DFT results

Compound, Symmetry, System, Theory, Remark, Result, experiment
LiV3O8, "P2_1/m, no. 11", -, r2SCAN+D4, -, cell parameter a 6.615 Å; unit-cell edge length b 3.540 Å; c-axis length 11.698 Å; lattice angle β 104.54 deg, -
Na2ZnGe2Se6, "I4/mcm, no. 140", using the r2SCAN-rVV10 relaxed structure, PBE0, -, theoretical direct band gap 3.08 eV, -
filled skutterudite CeFe4P12, "Im-3, no. 204", -, B3LYP, -, net spin moment 0.00 μB per atom, -
LiMgVO4, Cmcm, -, revPBE, -, mean atomic volume 11.4 Å³ per atom, "volume 10.80 Å³/atom (293 K, diffraction)"
chrysoberyl (BeAl2O4), -, -, PBE0, -, modulus of elasticity in shear (isotropic) 162 GPa; Young's modulus of a randomly oriented polycrystal 397 GPa; isotropic transverse contraction ratio 0.222; elastic tensor component C11 445 GPa; elastic tensor component C12 128 GPa; elastic tensor component C13 112 GPa, "shear modulus 160 GPa (single crystal, aggregate average of measured single-crystal elastic constants), Young's modulus 446 GPa, Poisson's ratio 0.3"
orthorhombic CsPbBr3, Pnma, -, AM05, -, elastic tensor component C33 21.2 GPa; elastic tensor component C44 5.2 GPa; elastic tensor component C66 6.1 GPa, -
C, Fd-3m, -, rVV10, -, modulus of elasticity in shear (isotropic) 515 GPa; Young's modulus of a randomly oriented polycrystal 1101 GPa; isotropic transverse contraction ratio 0.0691; elastic tensor component C11 1046 GPa; elastic tensor component C12 116 GPa; elastic tensor component C13 116 GPa, "shear modulus 535.7 GPa (diamond), Young's modulus 1000 GPa (diamond, 298 K), Poisson's ratio 0.07 (diamond, indenter), C11 1076 GPa (diamond, 300 K), C12 125 GPa (diamond, single crystal, 298 K, adiabatic)"
Gd3Ga5O12 garnet, -, -, HSEsol, -, E_form -2.72 eV/atom, -
RbAuI3, C2/m, on the r2SCAN+rVV10 structure, PBE0, -, theoretical band gap 1.37 eV, "band gap 1.11 eV (distorted double perovskite, monoclinic, powder absorption spectroscopy)"
Na2Zn3(SeO3)4, C2/c, -, r2SCANh, -, mean atomic volume 14.1 Å³ per atom, "volume 14.16 Å³/atom (293 K, diffraction)"
cubic Laves phase HfV2, -, -, vdW-DF2, -, mean atomic volume 17.1 Å³ per atom, volume 16.80 Å³/atom (diffraction)
half-Heusler ZrCoSb, "F-43m, no. 216", -, HSE06 hybrid DFT, -, Debye characteristic temperature 416 K, "Debye temperature 376 K (polycrystal, 96% dense, from elastic constants, from pulse-echo sound velocities)"
Heusler Ru2MnGe, -, -, AM05, in its own antiferromagnetic order, net spin moment 0.00 μB per atom, -
antigorite (Mg48Si34O85(OH)62), -, -, PBE0, -, theoretical direct band gap 7.05 eV, -
c-Zr3N4, I-43d, on the r2SCAN structure, evGW0, -, theoretical direct band gap 1.50 eV, band gap 1.6 eV (cubic (c-Zr3N4))
tetragonal WSi2, -, -, PBE+D3, -, bulk modulus B 236 GPa, bulk modulus 222 GPa
EuO, "Fm-3m, no. 225", -, r2SCAN0, -, cell parameter a 5.115 Å, "a = 5.142 Å (NaCl type, 298 K)"
BaMgF4, "Cmc2_1, no. 36", -, r2SCAN meta-GGA, -, ion-clamped dielectric constant 2.23, -
ceria (CeO2), "Fm-3m, no. 225", -, r2SCAN meta-GGA, -, modulus of elasticity in shear (isotropic) 77.6 GPa; Young's modulus of a randomly oriented polycrystal 205 GPa; elastic tensor component C11 360 GPa; elastic tensor component C12 104 GPa; elastic tensor component C13 104 GPa; elastic tensor component C33 360 GPa, "shear modulus 82.7 GPa (cubic fluorite, ceramic, ultrasonic shear sound speed and XRD density), Young's modulus 200 GPa (ceramic, 297 K), C11 403 GPa (Brillouin scattering), C12 105 GPa (Brillouin scattering)"
cotunnite-type SnCl2, -, -, revPBE, it relaxed far from the starting structure, E_form -0.99 eV/atom, formation enthalpy -325.1 kJ/mol (298 K)
Hg3AsS4Cl, "P6_3mc, no. 186", -, PBE+D3, -, E_form -0.28 eV/atom, -
chalcopyrite CuGaSe2, "I-42d, no. 122", -, HSEsol, -, cell parameter a 5.576 Å; c-axis length 10.998 Å, "a = 5.614, c = 11.03 Å (chalcopyrite, 298 K)"
B2 CsAu, -, -, LAK, -, cell parameter a 4.384 Å, a = 4.262 Å (CsCl type)
rock salt UO, -, -, rVV10, -, theoretical band gap 0.00 eV, -
CoF2, "P4_2/mnm, no. 136", -, DFT (PBE), -, elastic tensor component C33 181 GPa; elastic tensor component C44 33.0 GPa; elastic tensor component C66 77.1 GPa, -
Pb7O4(BO3)Br3, "C2/c, no. 15", -, r2SCAN+rVV10, -, cell parameter a 16.138 Å; unit-cell edge length b 8.919 Å; c-axis length 21.201 Å; lattice angle β 97.79 deg, -
diamond-cubic Ge, Fd-3m, -, AM05, -, longitudinal sound velocity 5.01 km s⁻¹; shear-wave speed 3.07 km s⁻¹; Debye characteristic temperature 353 K, "longitudinal speed of sound 5.41 km/s, transverse speed of sound 3.1 km/s (293 K), Debye temperature 360 K (diamond, mean value)"
BaCuB2O5, "C2, no. 5", -, revPBE, -, cell parameter a 6.532 Å; unit-cell edge length b 9.331 Å; c-axis length 4.233 Å; lattice angle β 96.85 deg, "a = 6.485, b = 9.165, c = 3.971 Å (on the paper's own axes)"
benitoite (BaTiSi3O9), -, -, AM05, -, modulus of elasticity in shear (isotropic) 57.8 GPa; Young's modulus of a randomly oriented polycrystal 148 GPa; isotropic transverse contraction ratio 0.278; elastic tensor component C11 180 GPa; elastic tensor component C12 61.9 GPa; elastic tensor component C13 77.4 GPa, -
mullite-type BiMn2O5, -, -, "rev-vdW-DF2, Reuss's bound, as under hydrostatic pressure", -, bulk modulus B 143 GPa, bulk modulus 138 GPa (synchrotron powder XRD in diamond anvil cell)
MnGeP2, "I-42d, no. 122", -, PBE0, -, E_form -0.31 eV/atom, -
K3Nb2AsSe11, "Cc, no. 9", -, B3LYP, it relaxed far from the starting structure, cell parameter a 15.544 Å; unit-cell edge length b 13.815 Å; c-axis length 10.395 Å; lattice angle β 99.35 deg, -